Calculated properties

revPBE+D3, Reuss's bound, as under hydrostatic pressure run on delafossite CoPdO2 (space group R-3m) finished: bulk elastic modulus = 206 GPa [lab value: bulk modulus 224 GPa (3-layer polytype, powder, high-pressure XRD to 10 GPa)]
DFT (r2SCAN) run on rock-salt CaSe (space group Fm-3m) finished: bulk elastic modulus = 52 GPa [lab value: bulk modulus 51 GPa]
RPBE run on KCl finished: bulk elastic modulus = 13 GPa [lab value: bulk modulus 17.4 GPa (NaCl structure, 298 K, adiabatic)]
optB88-vdW run on C15 TaV2 (space group Fd-3m) finished: bulk elastic modulus = 200 GPa [lab value: bulk modulus 194 GPa (resonant ultrasound spectroscopy)]
r²SCAN+D4 run on C15 ZrMo2 finished: bulk elastic modulus = 198 GPa [lab value: bulk modulus 200.4 GPa (C15, sample with 5% Mo second phase, 0.7% porosity, ultrasonic velocities)]
hybrid DFT (HSE06) run on gamma-Ni31Si12 finished: bulk elastic modulus = 216 GPa
rVV10, Reuss's bound, as under hydrostatic pressure run on CuCrO2 (space group R-3m) finished: bulk elastic modulus = 136 GPa [lab value: bulk modulus 156.7 GPa (powder, high-pressure X-ray diffraction)]
revTPSS, Reuss's bound, as under hydrostatic pressure run on alpha-quartz-type GaAsO4 (space group P3_121) finished: bulk elastic modulus = 28 GPa
optB88-vdW, Reuss's bound, as under hydrostatic pressure run on hexagonal La2O3 (space group P-3m1) finished: bulk elastic modulus = 114 GPa [lab value: bulk modulus 102 GPa (powder, high-pressure X-ray diffraction)]
PBE0 run on inverse spinel MgFe2O4 (space group Imma) finished: bulk elastic modulus = 187 GPa [lab value: MgFe2O4 (alloy, Fd-3m): bulk modulus 176.3 GPa (ultrasonics at 300 MPa)]
DFT (r2SCAN) run on 2H-GaS finished: bulk elastic modulus = 24 GPa [lab value: bulk modulus 37 GPa]
SCAN run on Cu finished: bulk elastic modulus = 159 GPa [lab value: bulk modulus 140 GPa (cold-drawn)]
r²SCAN+U, Reuss's bound, as under hydrostatic pressure run on CuAs2O4 (space group P42/mbc) finished: bulk elastic modulus = 33 GPa
optB86b-vdW run on filled skutterudite PrFe4P12 finished: bulk elastic modulus = 161 GPa
r²SCAN, under hydrostatic pressure run on ilmenite FeTiO3 (space group R-3) finished: bulk elastic modulus = 201 GPa [lab value: bulk modulus 177 GPa (ilmenite, single crystal, isothermal, K' assumed 4, diamond anvil cell XRD)]
vdW-DF-cx run on B1 BaO finished: bulk elastic modulus = 78 GPa [lab value: bulk modulus 74.06 GPa (298 K, isothermal)]